{"compound": "Ca3Ag2Ga", "space_group": "#123", "method": "MACE-MPA-0 (machine-learned potential)", "ΔE_f [eV/atom]": -0.37}
{"compound": "MgCd3Se4", "space_group": "#215", "method": "r2SCAN+D3(BJ)-ATM", "ΔE_f [eV/atom]": -0.92}
{"compound": "CsBeP", "space_group": "#194", "method": "DFT (PBEsol)", "ΔE_f [eV/atom]": -0.35}
{"compound": "CoCu", "space_group": "#221", "method": "r2SCAN+rVV10", "ΔE_f [eV/atom]": 0.31}
{"compound": "NaGaIn2Br6", "space_group": "#148", "method": "DFT (LDA)", "ΔE_f [eV/atom]": -1.20}
{"compound": "Cs2ScAlTe4", "space_group": "#5", "method": "hybrid DFT (HSE06)", "ΔE_f [eV/atom]": -1.19}
{"compound": "PbSi6C2Ge5", "space_group": "#160", "method": "r2SCAN+rVV10", "ΔE_f [eV/atom]": 0.32}
{"compound": "Al5As2Bi3", "space_group": "#160", "method": "LAK", "remark": "doubtful: it includes the strain energy of another functional's geometry", "ΔE_f [eV/atom]": -0.09}
{"compound": "Cu3Ge", "space_group": "P63/mmc", "method": "rVV10", "remark": "doubtful: it includes the strain energy of another functional's geometry", "ΔE_f [eV/atom]": 0.06}
{"compound": "ScPS2", "space_group": "#8", "method": "DFT (PBEsol)", "ΔE_f [eV/atom]": -1.18}
{"compound": "FeIr2Cd3", "space_group": "#123", "method": "MACE-MPA-0 (machine-learned potential)", "remark": "not the ground state", "ΔE_f [eV/atom]": 0.36}
{"compound": "Sr4NiPtCu2P4", "space_group": "#44", "method": "SevenNet-0 (machine-learned potential)", "ΔE_f [eV/atom]": -0.92}
{"compound": "ZrTeHBr", "space_group": "#160", "method": "HSE06+D3(BJ)", "ΔE_f [eV/atom]": -1.23}
{"compound": "Rb2PdAgF6", "space_group": "Fm-3m", "method": "r2SCAN+rVV10", "ΔE_f [eV/atom]": -2.15}
{"compound": "IrF3", "space_group": "R-3c", "method": "vdW-DF-C09", "ΔE_f [eV/atom]": -1.37, "experimental value": "formation enthalpy = -1013 kJ/mol for Ir2F6 (0 K)"}
{"compound": "AlB3P3As", "space_group": "#6", "method": "DFT (r2SCAN)", "ΔE_f [eV/atom]": -0.22}